Ir₄NbV₃ (I4/mmm, tetragonal)
functional: SevenNet-0 (machine-learned potential)
C44: 67.91 GPa
ν_VRH: 0.422
isotropic aggregate V_P: 4.785 km/s
shear sound speed (polycrystalline): 1.754 km/s
Debye temperature Θ_D from the average sound velocity: 242.6 K

GeSi₅ (I-4m2, tetragonal), at 2 GPa
functional: Tersoff (force field)
atomic volume: 20.0 Å³/atom

HfZrN (P3m1, trigonal)
functional: PET-OMat-S (machine-learned potential)
C44: 53.19 GPa
ν_VRH: 0.286
isotropic aggregate V_P: 5.083 km/s
shear sound speed (polycrystalline): 2.784 km/s
Debye temperature Θ_D from the average sound velocity: 366.8 K

RuB (P-6m2, hexagonal), biaxial ε_∥ = +2.4%, (11-20) plane
functional: DFT-HSE06
computed band gap: 0.00 eV

CsRbLiInH₆ (P3m1, trigonal), biaxial ε_∥ = +1.6%, (0001) plane
functional: DFT-r2SCAN
out-of-plane strain normal to (0001): -0.034 %

Mg2Ni3Si (R-3m)
functional: PET-OMat-S (machine-learned potential)
formation energy: -0.46 eV atom⁻¹

Ba₅SrS₂Se₄ (C2/m, monoclinic)
functional: DFT (LDA)
hole effective mass (harmonic mean over directions): 0.467 m0

Nb₃Ir (Pm-3n, cubic), biaxial ε_∥ = -0.5%, (001) plane
functional: r2SCAN+SOC
atomic volume: 17.0 Å³/atom
observed: unstrained Nb3Ir (Pm-3n): volume 16.89 Å³/atom (diffraction)

BaCaSb (I4/mmm, tetragonal)
functional: DFT-r2SCAN
atomic volume: 37.8 Å³/atom

RbCa2Cl5 (Immm)
functional: PET-OMAD-S (machine-learned potential)
atomic volume: 26.3 Å³/atom

TlPSSe2 (Immm)
functional: DFT-r2SCAN
remark: doubtful
electron band mass: 1.18 m0

CsKLi₂ZrS₄ (P2, monoclinic)
functional: r2SCAN+SOC
remark: doubtful
electron band mass: 1.45 m0